First-principles data

compound & space group & case & functional & remark & result & measured \\
\hline
orthorhombic GeAsSe & Pnna, No. 52 & freestanding sheet, 2-layer stack & DFT-LDA & - & calculated energy band gap 1.54 eV & - \\
trigonal HfSSe & P3m1, No. 156 & freestanding sheet, 5-layer stack & PBE+D3(BJ) & - & avg. NN distance r$_{NN}$ 2.580 Å; geometric thickness (center to center of the outermost atoms) 26.76 Å; mean interlayer spacing ⟨d⟩ 5.930 Å & - \\
α-quartz silica & P3$_1$21, No. 152 & (0001) slab, 9.2 Å thick film & HSE06@PBE & - & EA 4.27 eV & SiO2 (phase not stated): electron affinity = 0.9 eV \\
WMoO6 & Pmn21 & sheet, 2 layers & rev-vdW-DF2 & - & EA 7.81 eV & - \\
trigonal Al$_2$GaSb$_3$ & P3m1, No. 156 & (11-20) slab, 10.9 Å thick film & r2SCAN+rVV10 & - & EA 4.28 eV & - \\
orthorhombic CuNiO$_4$ & Imma, No. 74 & gallium at the nickel position (GaNi), 1 out of 4 & GGA-PBEsol & doubtful & mean density of states in a window of roughly ±0.4 eV centred on E$_F$ 0.475 states/eV per atom; degree of spin polarisation around E$_F$ 18.31 % & - \\
hexagonal RuMo & P-6m2, No. 187 & (11-20) slab, 6.9 Å thick film & PET-OMAD-S (machine-learned potential) & - & surface energy γ 2.90 J m-2 & - \\
palladium & - & film, in (001) orientation,, thickness ≈ 10 Å & GGA-PBE & - & vacuum work function 5.12 eV & - \\
Au2O3 & Fdd2 & (010) surface, 6.4 Å film & GGA-PBEsol & - & avg. NN distance r$_{NN}$ 1.960 Å; extent of the slab's atomic coordinates along the surface normal 5.170 Å; closest atom–atom distance 1.940 Å & - \\
Th2CeO6 & Immm & neutral O vacancy (next to 2 Ce and 2 Th), 36-atom cell, from the pure elements & SevenNet-l3i5+D3(BJ) (machine-learned potential) & - & formation energy E$_f$ 4.19 eV & - \\
BiBr3 & C2/m & Si substituting for Bi, 1 in 8 & rev-vdW-DF2 & - & calculated largest energy gap near the Fermi level 1.274 eV; calculated occupied-unoccupied gap 0.216 eV & - \\
hexagonal Ca$_3$BAsO$_3$ & P6$_3$/mmc, No. 194 & - & HSE & - & calculated largest energy gap near the Fermi level 2.940 eV; calculated occupied-unoccupied gap 2.940 eV & - \\
triclinic Ge$_5$C & P-1, No. 2 & neutral germanium vacancy (VGe) (site 2 of 5), in the germanium-rich limit, using a cell of 24 atoms & SevenNet-l3i5 (machine-learned potential) & - & formation energy E$_f$ 1.54 eV & - \\
trigonal AlScYN$_3$ & P3m1, No. 156 & (11-20) slab, 9.5 Å thick film & PET-OMAD-S (machine-learned potential) & - & surface energy γ 2.05 J m-2 & - \\
rock-salt manganese(II) oxide & Fm-3m, No. 225 & (0 0 1) slab, 13.3 Å thick film & GGA-PBE & not the ground state & vacuum work function 3.12 eV & - \\
rhombohedral ZnMgO$_2$ & R3m, No. 160 & (11-20) slab, 6.5 Å thick film & GGA-PBE & - & surface energy γ 1.09 J m-2 & - \\
TaTi2C3 & Immm & - & MACE-MPA-0 (machine-learned potential) & - & alloy formation enthalpy from the Fm-3m parent compounds TaC and TiC -63.22 meV/atom & - \\
Sr6GaN5 & P63/mcm & - & GGA-PBEsol & - & lattice parameter along the a axis 6.630 Å; lattice constant c 12.90 Å & a = 6.667, c = 13 Å (173 K, diffraction) \\
trigonal Ge$_7$Si$_5$ & P3m1, No. 156 & - & GGA-PBE & - & lattice parameter along the a axis 3.969 Å; lattice constant c 19.66 Å & - \\
hexagonal niobium diselenide & P6$_3$/mmc, No. 194 & freestanding sheet, 1-layer & DFT-LDA & - & mean density of states in a window of roughly ±0.2 eV centred on E$_F$ 0.893 states/eV per atom & - \\
orthorhombic Ga$_4$InAs$_3$Sb$_2$ & Imm2, No. 44 & - & GGA-PBE & - & formation enthalpy -0.22 eV per atom & - \\
orthorhombic Zn$_4$MgS$_5$ & Imm2, No. 44 & (1 0 0) slab, 3.8 Å thick film & r2SCAN+D4 & doubtful: it includes the strain energy of another functional's geometry & surface energy γ 0.56 J m-2 & - \\
tetragonal TiNbO$_4$ & I-4m2, No. 119 & (1 0 0) slab, 5.9 Å thick film & GGA-PBE & - & vacuum work function 3.77 eV & - \\
trigonal ZrHf$_2$C$_3$ & P-3m1, No. 164 & (10-10) slab, 11.4 Å thick film & GGA-PBE & - & vacuum work function 3.84 eV & - \\
TaAl & R-3m & neutral Ta vacancy, 32-atom cell & LAK & - & mean density of states in a window of roughly ±0.4 eV centred on E$_F$ 0.577 states/eV per atom & - \\
Cd2P3Cl & C2/c & - & GGA-PBE & - & closest atom–atom distance 2.201 Å & - \\
rhombohedral MgGaInO$_4$ & R3m, No. 160 & lead at the indium position (PbIn), 1 out of 4 & GGA-PBEsol & doubtful & total magnetization of the cell 0.125 μB; largest on-site spin moment 0.019 μB & - \\
tetragonal WNbC$_2$ & P4/mmm, No. 123 & - & GGA-PBEsol & - & mean density of states in a window of roughly ±0.4 eV centred on E$_F$ 0.403 states/eV per atom; shear modulus (VRH average) 222.1 GPa; Hill-averaged Young's modulus 551.7 GPa; alloy formation enthalpy from the Fm-3m parent compounds NbC and WC -16.43 meV/atom & - \\
body-centered cubic niobium & - & (1 1 0) slab, 11.7 Å thick film & revPBE & - & vacuum work function 4.40 eV & work function = 4.63 eV ((110) face) \\
trigonal Ni$_9$Fe$_2$Mn & P-3m1, No. 164 & - & GGA-PBEsol & - & formation enthalpy -0.10 eV per atom & - \\
SnSc$_2$O$_5$ & - & film, in (001) orientation,, thickness ≈ 10 Å, indices referred to the ordered cell, Se substituted for the outermost O & HSE & - & EA 5.09 eV & - \\
tetragonal HgBrI & P-4m2, No. 115 & tellurium at the bromine position (TeBr), 12.5% Te substitution & PBE+D3(BJ) & - & calculated largest energy gap near the Fermi level 0.381 eV; calculated occupied-unoccupied gap 0.153 eV & undoped HgBrI (alloy, Cmc21): band gap = 2.7 eV (approximate absorption edge from UV-vis diffuse reflectance) \\